With optB86b-vdW, we obtain for As2Te2Se in R-3m a volume of 27 Å³/atom.

Calculations on Sc5Ga2Sb in Cmcm with r2SCAN yield a volume of 22 Å³/atom.

With HSE06+D3, we obtain for CdPSe2S in C2/m a volume of 23 Å³/atom.

Calculations on orthorhombic Mg8ZnN6 in C222 with HSE06 yield a volume of 12 Å³/atom.

With r2SCAN, we obtain for SrNiZn in C2/m a volume of 22 Å³/atom.

With rev-vdW-DF2, we obtain for orthorhombic TlScO2 in Pmmn a volume of 17 Å³/atom.

With r2SCAN, we obtain for ZrBi in Cmcm a volume of 25 Å³/atom. Experimentally, it has a volume of 24.80 Å³/atom (293 K, diffraction).

With r2SCAN, we obtain for triclinic CuAuF5 in P-1 a volume of 14 Å³/atom. In experiments on it, the volume is 13.74 Å³/atom (diffraction).